Calculations on Mg$_{2}$GeO$_{4}$ (magnesium orthogermanate) [P$\bar{3}$m1] with rigid-ion Morse (force field) yield a lowest optical phonon frequency at Γ (imaginary shown as negative) of 47.70 cm⁻¹. With PBE+U, we obtain for Ge$_{2}$Mn$_{2}$O$_{5}$ [P$\bar{3}$m1] a D(E) averaged from about 0.2 eV below to about 0.2 eV above E$_{F}$ of 0.280 states/eV per atom, a spin polarization ratio near the Fermi energy of 51.96 % and a highest spin moment of any atom of 3.322 Bohr magnetons. In experiments on unstrained Sn6SiO8 (P63mc), the volume is 18.77 Å³/atom (diffraction). Calculations on Sn$_{6}$SiO$_{8}$ [P6$_{3}$mc] (+0.5% uniaxial deformation along [0001]) with PET-OMat-S (machine-learned potential) yield a volume per atom of 19.1 A^3/atom. Calculations on Ni$_{6}$BSi$_{2}$ [P$\bar{6}$2m] with rVV10 yield a density of states at the Fermi energy of 0.471 states/eV per atom. Calculations on Al$_{2}$Co [I4/mmm] with MACE-MPA-0 (machine-learned potential) yield a formation energy per atom of -0.42 eV atom⁻¹. With r2SCAN meta-GGA, we obtain for Zr$_{2}$Ir [I4/mcm] (+0.5% equibiaxial strain in (001)) a volume per atom of 20.5 A^3/atom. Calculations on TiMo2 [Fmmm] (+2% uniaxial strain along [010]) with DFT (PBE) yield a volume per atom of 16.1 A^3/atom. Calculations on SnGe$_{7}$ [Amm2] with PET-MAD-S 1.6 (machine-learned potential) yield a lowest optical phonon frequency at Γ (imaginary shown as negative) of 46.88 cm⁻¹. With DFT-LDA, we obtain for InAl$_{2}$Sb$_{3}$ [P3m1] (+1% strain along the [0001] axis, no transverse cell relaxation) a computed lowest direct bandgap of 0.414 eV. With r2SCAN+D3(BJ), we obtain for AgBiO$_{2}$ [Pmc2$_{1}$] a computed lowest direct bandgap of 1.226 eV. Calculations on NbW$_{2}$SnSi$_{5}$ [Cm] with DFT (PBE) yield a D(E) averaged from about 0.2 eV below to about 0.2 eV above E$_{F}$ of 0.291 states/eV per atom. With SevenNet-0+D3(BJ) (machine-learned potential), we obtain for 1T-tin diselenide (-1.5% uniaxial deformation along [1$\bar{1}$00]) a lowest optical phonon frequency at Γ (imaginary shown as negative) of 118.2 cm⁻¹. Calculations on HfVO$_{4}$ [I$\bar{4}$m2] (starting from the F$_{222}$ structure) with DFT (PBEsol) yield a formation energy per atom of -2.96 eV atom⁻¹. Calculations on ZrTi$_{2}$Mo$_{2}$N$_{5}$ [C2/m] (-2% equibiaxial strain in (001)) with DFT (PBE) yield a volume per atom of 10.2 A^3/atom. With DFT-LDA, we obtain for PbHgTe$_{2}$ [P3m1] a volume per atom of 38.3 A^3/atom. Calculations on La$_{2}$NiLiSb$_{4}$ [P$\bar{4}$m2] with PET-OMat-S (machine-learned potential) yield a lowest optical phonon frequency at Γ (imaginary shown as negative) of 49.71 cm⁻¹. With DFT (PBEsol), we obtain for NbMoAl10 [R-3] a volume per atom of 15.6 A^3/atom. Calculations on Ta$_{5}$Ge$_{3}$ [P6$_{3}$/mcm] (in the unit cell of Ta$_{5}$Si$_{3}$) with DFT (PBEsol) yield a mean nearest-neighbour distance of 2.590 angstrom and an average nearest-neighbor distance at the 11-coordinate Ge site of 2.746 angstrom. With vdW-DF, we obtain for NiSBr [Pmmn] a lowest optical phonon frequency at Γ (imaginary shown as negative) of 62.27 cm⁻¹. With RPBE, we obtain for LaScAl$_{2}$O$_{6}$ [Fm$\bar{3}$m] a conduction-band effective mass of 0.82 m_e. With DFT (PBEsol), we obtain for CuAu-I ordered GaInAs$_{2}$ (-1% equibiaxial strain in (001)) (remark: without LO-TO splitting) a top zone-centre optical mode of 242 cm⁻¹. With LAK, we obtain for GaB4P5 [Cm] a conduction-band effective mass of 0.31 m_e. Calculations on TiMo$_{2}$ReTe$_{8}$ [P$\bar{6}$m2] with DFT-LDA (remark: doubtful: it includes the strain energy of another functional's geometry) yield a formation energy per atom of -0.17 eV atom⁻¹. With DFT (PBEsol), we obtain for SnPSe3 [P21/c] (remark: doubtful: it includes the strain energy of another functional's geometry) a formation energy per atom of -0.23 eV atom⁻¹.